Benchmark for Ca3Fe2O5Cl2 (I4/mmm)

Band gap: calculated: SCAN 0.00 eV; r2SCAN+U 2.65 eV; PBEsol 0.00 eV; WC 0.00 eV; HSE06 3.68 eV; r2SCAN-L 0.00 eV; mBEEF 0.00 eV; r2SCAN+U+rVV10 2.64 eV; r2SCAN 0.00 eV; PBEsol+DMFT 2.23 eV; GW (G0W0 from r2SCAN) 2.63 eV | expt.: 2.08 eV (optical gap, from a direct-gap Tauc fit, at an unstated temperature, by optical absorption)